Task: estimate the SCAN+rVV10 result for NaLiZnSe2 [P3m1].
Answer: m_h* (harmonic average over directions) 0.552 m0

Q: What does AM05 give for CdSnN2 [R-3m]?
A: The density of states N(E) averaged over approximately E_F ± 0.2 eV is 0.073 states/eV per atom.

Task: estimate the r²SCAN result for Al2CuAgO4 [No. 187] ((0001) biaxial strain, ε = +0.5%).
Answer: out-of-plane strain ε_⊥ for the (0001) orientation -0.143 %

Task: estimate the GGA-PBEsol result for Mg2KCsSb2 [No. 99].
Answer: m_h* (harmonic average over directions) 0.470 m0, Hill-averaged shear modulus G_H 11.99 GPa, polycrystalline Young's modulus (Hill) 29.85 GPa, C11 50.50 GPa and C12 6.95 GPa

Q: What does GGA-PBEsol give for GaInY2Se [No. 8] (remark: doubtful: two programs disagree under PBEsol)?
A: The energy relative to the composition-weighted average of Y2Ga2Se and Y2In2Se in their R-3m forms is 13.43 meV per atom.

Task: estimate the r²SCAN result for ordered Cd0.25Hg0.75Se [No. 8].
Answer: V/N 29.4 Å³/atom

Q: What does DFT-LDA give for GaF [No. 74]?
A: The V/N is 16.2 Å³/atom.

Task: estimate the LAK result for Ga5Al3P3As4Sb [No. 6] (remark: doubtful: it includes the strain energy of another functional's geometry).
Answer: energy relative to the composition-weighted average of Ga8P3As4Sb and Al8P3As4Sb in their Pm forms 6.759 meV per atom

Task: estimate the GGA-PBEsol result for CrSi2 [Fddd] (+1% biaxial strain in the (001) plane).
Answer: frequency of the lowest Γ-point optical mode (negative values denote imaginary frequencies) 180.1 1/cm

Task: estimate the r²SCAN result for Sn4PbS2Se3 [Imm2].
Answer: maximum first-shell bond length around lead 3.159 Å

Task: estimate the HSE result for VBiSrBaO6 [No. 146].
Answer: calculated E_gap 3.03 eV

Task: estimate the vdW-DF2 result for HfTi3Mo2Pt2 [I4mm].
Answer: V/N 17.5 Å³/atom

In the lab, ZnS (8-layer polytype, P63mc) shows a volume of 19.71 Å³/atom (diffraction).
Task: estimate the Stillinger-Weber (force field) result for ZnS [No. 136].
Answer: V/N 22.1 Å³/atom

Q: What does DFT-LDA give for HfPt2Si2 [I4/mmm]?
A: The frequency of the lowest Γ-point optical mode (negative values denote imaginary frequencies) is -59.04 1/cm.

Q: What does GGA-PBEsol give for Sr2PtSe [P4/mmm]?
A: The Hill-averaged shear modulus G_H is 24.96 GPa, the polycrystalline Young's modulus (Hill) is 63.62 GPa, the C11 is 77.87 GPa, the C12 is 47.39 GPa and the C13 is 16.02 GPa.

As measured, unstrained Ga2CdSe4 (I-4) has an electronic permittivity of 6.2 (along c).
Task: estimate the BLYP result for Ga2CdSe4 [No. 111] (keeping the CdGa2S4 lattice).
Answer: average ε_∞ 7.635, zero-frequency electronic refractive index (directional average) 2.763 and Δn (n_e − n_o) -0.037

In the lab, unstrained PdMn (P4/mmm) shows an ordered moment of 4.4 μB (for Mn, neutron diffraction).
Q: What does GGA-PBEsol give for B2 PdMn [No. 221] (strained +5.4% in shear between [110] and [001]) (remark: not the ground state)?
A: The density of states N(E) averaged over approximately E_F ± 0.2 eV is 0.589 states/eV per atom, the spin polarisation of the electronic states near the Fermi level is -54.48 %, the largest local spin magnetic moment μ_spin is 3.925 Bohr magnetons, the elastic strain energy is 12.49 meV per atom and the shear stress σ_s is 5.093 GPa.

Q: What does GGA-PBEsol give for InSc2N3 [No. 47]?
A: The formation energy from the elements is -1.30 eV atom⁻¹.

Q: What does r2SCAN+D3(BJ) give for WTaSe3S [No. 6] ((001) biaxial strain, ε = -0.75%)?
A: The V/N is 20.2 Å³/atom.

In experiments on unstrained InAgSe2 (I-42d), the volume is 27.00 Å³/atom (diffraction).
Q: What does DFT-LDA give for InAgSe2 [No. 166] ((11-20) biaxial strain, ε = +1.5%)?
A: The V/N is 21.9 Å³/atom.

Q: What does DFT-LDA give for SiSe2F5 [No. 12]?
A: The V/N is 14.8 Å³/atom.

Q: What does r²SCAN give for CuBaGe3 [No. 107]?
A: The V/N is 21.2 Å³/atom.

Q: What does DFT-LDA give for CdLaAsO [No. 129] (keeping the LaZnAsO lattice)?
A: The calculated E_gap is 1.14 eV.

Q: What does GGA-PBEsol give for ordered In0.5Al0.5Se [No. 9]?
A: The formation energy from the elements is -0.60 eV atom⁻¹.